Computed values

GGA-PBEsol run on IrCo4Si10 in I4/mmm finished: electronic DOS in a window of about ±0.4 eV centered on the Fermi energy = 0.358 states/eV per atom
revPBE run on CuNi7 in Fm-3m finished: electronic DOS in a window of about ±0.2 eV centered on the Fermi energy = 1.322 states/eV per atom, spin polarization around the Fermi energy = -73.29 %, largest local magnetic moment (spin contribution) = 0.621 μB
MACE-MPA-0 (machine-learned potential) run on CrNiSe2 in P-3m1 finished: lowest optical phonon frequency at Γ (imaginary shown as negative) = 28.97 cm⁻¹
GGA-PBEsol run on BeFeNi2 in #123, +0.75% biaxial strain in the (001) plane finished: total magnetic moment per atom = 0.79 μB/atom
rVV10 run on GeS in #72 finished: mass per unit volume = 3.724 g/cc, nearest-neighbor distance averaged over all atoms = 2.457 Å, cell parameter a = 8.924 Å, unit cell dimension b = 11.36 Å, c lattice constant = 3.682 Å, minimum Ge–neighbor distance d_min = 2.457 Å; vs experiment: GeS (amorphous): density 3.31 g/cm³ (red-brown form, specific gravity)
DFT-LDA run on Pb2OS in P-4m2 finished: enthalpy of formation = -0.56 eV atom⁻¹
GGA-PBEsol run on TiSTe in #187 finished: total magnetic moment per atom = 0.00 μB/atom
Stillinger-Weber (force field) run on WSeTe, two-dimensional (2D) nanosheet, +1% uniaxial strain along a shortest lattice vector, other dimensions held finished: energy difference ΔE with respect to the unstrained lattice = 1.115 meV per atom, in-plane uniaxial stress (+ tensile, − compressive) = 1.046 N/m
MACE-MPA-0 (machine-learned potential) run on Ni3Cd2Ga in #123 (remark: without LO-TO splitting) finished: highest optical phonon frequency at Γ = 188 cm⁻¹
r²SCAN run on YMnGe2O7 in #67 finished: total magnetic moment per atom = 0.00 μB/atom
GGA-PBE run on Ta5Al2C3 in #166, at 8 GPa finished: electronic DOS in a window of about ±0.2 eV centered on the Fermi energy = 0.179 states/eV per atom
PBE+D3(BJ) run on In4TeSeS2 in #160 (remark: doubtful: the gap is so narrow that the bands may be inverted) finished: CBM effective mass = 0.09 mₑ
PET-OMAD-S (machine-learned potential) run on ScInN2 in #12 finished: compression modulus = 181 GPa
r²SCAN run on PdNi3F8 in #148 finished: total magnetic moment per atom = 0.33 μB/atom
PBE+D3(BJ) run on Mo3ReS8 in #187, -4.5% uniaxial strain along [1-100], other dimensions held finished: nearest-neighbor distance averaged over all atoms = 2.370 Å, d_min(S–first shell) = 2.364 Å, longest S bond length in the first coordination shell = 2.408 Å
r²SCAN run on GaSnB2 in #166, at 7.5 GPa finished: atomic volume = 12.8 Å^3/atom
GGA-PBE run on Li2TaNbO6 in R-3, at 2 GPa finished: cell parameter a = 5.182 Å, c lattice constant = 13.80 Å, mass per unit volume = 5.955 g/cc, nearest-neighbor distance averaged over all atoms = 1.986 Å, d_min(O–first shell) = 1.984 Å, longest O bond length in the first coordination shell = 1.994 Å
PET-OMat-S (machine-learned potential) run on Hg2SSe in #156 finished: VRH shear modulus G = 14.72 GPa, Hill-averaged Young's modulus = 39.78 GPa, C11 = 64.28 GPa, C12 = 37.25 GPa, C13 = 30.48 GPa, C33 = 77.13 GPa
GW (G0W0 from PBE) run on α-SnSe, +2.25% shear strain between [001] and [100] finished: calculated bandgap = 0.76 eV; vs experiment: unstrained SnSe (Pnma): band gap 0.9 eV (indirect)
PET-OMat-S (machine-learned potential) run on Co3Cu in #139, +1.6% biaxial strain in the (110) plane, other dimensions held finished: energy difference ΔE with respect to the unstrained lattice = 7.396 meV per atom, average in-plane stress (σxx + σyy)/2 (tensile > 0) = 6.480 GPa
HSE run on CsAu in #221 finished: calculated bandgap = 0.93 eV; vs experiment: optical gap 2.6 eV (optical absorption)
MACE-MPA-0 (machine-learned potential) run on Mo2CoS4 in #12, -2.25% biaxial strain in the (010) plane finished: energy difference ΔE with respect to the unstrained lattice = 10.10 meV per atom, average in-plane stress (σxx + σyy)/2 (tensile > 0) = -4.745 GPa
GGA-PBEsol run on MoReSe3S, two-dimensional (2D) nanosheet, +2.4% uniaxial strain along a shortest lattice vector finished: in-plane transverse strain = -0.506 %
GGA-PBEsol run on Mg3CdO4 in #221, +2% biaxial strain in the (001) plane, other dimensions held finished: CBM effective mass = 0.24 mₑ
GGA-PBEsol run on Zr2Ti3N5 in #166, +1.5% biaxial strain in the (0001) plane finished: cell parameter a = 3.128 Å, c lattice constant = 37.18 Å, mass per unit volume = 6.264 g/cc, nearest-neighbor distance averaged over all atoms = 2.171 Å, d_min(N–first shell) = 2.145 Å, longest N bond length in the first coordination shell = 2.249 Å
r²SCAN+rVV10 run on W3MoO8 in #187 finished: compression modulus = 118 GPa
PET-OMat-S (machine-learned potential) run on HfZrTi4N6 in #156 finished: enthalpy of formation = -1.76 eV atom⁻¹
MACE-MPA-0 (machine-learned potential) run on WRu3O8 in Cmmm finished: compression modulus = 217 GPa
GGA-PBE run on ScInAl4N6 in Cm, -3% biaxial strain in the (001) plane finished: CBM effective mass = 0.33 mₑ
PBE+D3(BJ) run on MoReS2Se2 in P3m1, at 4.5 GPa finished: atomic volume = 16.9 Å^3/atom
PET-MAD-S 1.6 (machine-learned potential) run on V2W3 in C2/m, +1.2% uniaxial strain along [001] finished: energy difference ΔE with respect to the unstrained lattice = 1.793 meV per atom, axial stress under uniaxial loading (tensile positive) = 3.102 GPa
SCAN run on Nb3Mo3C4 in #99, at 2.5 GPa finished: calculated bandgap = 0.00 eV